| Crystal | Symmetry | Case | experiment | Theory | Result |
|---|---|---|---|---|---|
| tetragonal La8Pt17Sb14 | #108 | - | - | r2SCAN | shear modulus 31 GPa; Young's modulus 86 GPa |
| wolframite-type scandium tantalate | - | - | - | HSE06 | computed band gap 5.81 eV |
| PuNi3-type YIr3 | - | (01-18) surface | - | r2SCAN | work function 4.46 eV |
| orthorhombic PrRhCd2 | #63 | - | - | r2SCAN | density 8.73 g/cm³; states at Fermi level 0.569 per eV per atom |
| rhombohedral CdAlAsSe | #160 | P_Se | - | r2SCAN+rVV10, against HSE06's band edges | defect's acceptor level, above the valence-band top 0.50 eV; defect's deepest level, from the nearer band edge 0.50 eV |
| arsenolite (As4O6) | Fd-3m | - | - | r2SCAN | magnetic moment 0.00 μB per atom |
| hexagonal ScNi2Ge | #194 | (0001) surface | - | the study of adsorption in HSE06 (starting from r2SCAN's structures) | adsorption energy of O by HSE06 -2.733 eV |
| YAg16In7B8S32 | I-4 | - | - | HSE06 | magnetic moment 0.00 μB per atom |
| cubic tribarium tungstate | #225 | - | - | HSE06 with spin-orbit coupling where it matters, over all directions | electron effective mass 0.69 electron masses |
| rhombohedral Sr4ZrO6 | #167 | - | - | DD-r2SCANH with spin-orbit coupling | computed band gap 6.39 eV |
| Mn5Co3 | Cmmm | - | - | r2SCAN+rVV10 | bulk modulus 152 GPa |
| K2HgSnSe4 | I-42m | - | - | r2SCAN+rVV10 | formation energy -0.88 eV per atom |
| rhombohedral bismuth sulfide | #166 | - | Bi2S3 (Pnma): Young's modulus = 41.5 GPa | r2SCAN+rVV10 | shear modulus 21 GPa; Young's modulus 53 GPa |
| rhombohedral Mg3WO6 | #146 | - | - | HSE06 | computed least direct gap 5.01 eV |
| triclinic W11Al4 | #2 | (011) surface | - | r2SCAN | surface energy 2.81 J/m² |
| cubic LiPd2Be | #225 | (110) surface | - | r2SCAN | surface energy 1.46 J/m² |
| rhombohedral Zr5Ga2C3 | #166 | (01-12) surface | - | PBEsol | surface energy 1.90 J/m² |
| monoclinic Sc7Pt2S2 | #12 | (201) surface | - | r2SCAN | surface energy 1.13 J/m² |
| tetragonal Mg5Zr3 | #123 | - | - | r2SCAN | magnetic moment 0.00 μB per atom |
| orthorhombic Ba2WO5 | #62 | - | band gap = 3.9 eV (powder, UV-vis diffuse reflectance) | HSE06 | computed band gap 4.36 eV |
| triclinic Pb15RhTe24 | #1 | - | - | r2SCAN+rVV10 | density 7.82 g/cm³; energy above competing phases 112 meV/atom; cohesive energy 3.10 eV/atom; states at Fermi level 0.27 per eV per atom |
| trigonal Bi2Mg4O9 | #165 | - | - | the study of doping limits (r2SCAN+rVV10, against HSE06's band edges) | n-type doping limit below the conduction-band bottom -0.61 eV; p-type doping limit above the valence-band top 1.40 eV |
| tetragonal Ag2GaAlSe4 | #82 | (101) surface | - | r2SCAN+rVV10 | semilocal electron affinity 4.36 eV; semilocal ionisation energy 5.75 eV |
| triclinic I3Br | #2 | (001) surface | - | r2SCAN+rVV10 | ionization energy 6.24 eV |
| tetragonal Sc3Ru2Zn | #123 | H_i | - | r2SCAN | binding energy of one added H atom 0.63 eV; volume that one added H atom takes up 3.5 Å³; change of the cell's net moment with one H atom added 0.00 μB |
| orthorhombic TiV3C | #62 | (203) surface | - | r2SCAN | surface energy 2.56 J/m² |
| cubic Cu12Nb3AsTe16 | #217 | - | - | HSEsol | magnetic moment 0.00 μB per atom |
| hexagonal barium zinc oxysulfide | #186 | - | - | derived from HSE06, and from the study of self-trapping (r2SCAN, with the carrier's self-interaction removed), with any spin-orbit correction | computed band gap, with any spin-orbit shift, less the depth of the self-trapped hole's level 2.63 eV |
| monoclinic ordered Sn0.5Ge0.5Te | #6 | (010) surface | - | r2SCAN+rVV10 | semilocal electron affinity 4.19 eV; semilocal ionisation energy 4.33 eV |
| tetragonal niobium-germanium | #86 | - | Nb3Ge (β-W type, Pm-3n): density = 8.47 g/cm³ (X-ray density) | r2SCAN | density 8.34 g/cm³; energy above competing phases 7 meV/atom; cohesive energy 6.17 eV/atom; states at Fermi level 0.60 per eV per atom |
| triclinic K4Bi2O5 | #2 | - | - | r2SCAN | bulk modulus 31 GPa |
| MgRh3B2 | P6/mmm | (11-20) surface | - | r2SCAN | surface energy 1.84 J/m² |